Computed values

As measured, Rh (Fm-3m) has a volume of 13.75 Å³/atom (diffraction). Rh (space group I4/mmm) was studied in HISS, where its V/N equals 13.7 Å³/atom.
Measurements on LiO (P63/mmc) at ambient pressure find a volume of 8.47 Å³/atom (diffraction). LiO (space group #136) (at 6 GPa) was studied in MACE-MPA-0 (machine-learned potential), where its V/N equals 9.3 Å³/atom.
Within PBEsol, PdPt2Sb2 (space group #166) (-1% uniaxial strain along [1-100]) is found to have a V/N of 19.5 Å³/atom.
ScInN2 (space group #160) was studied in PET-MAD-S 1.6+D3(BJ) (machine-learned potential), where its V/N equals 14.9 Å³/atom.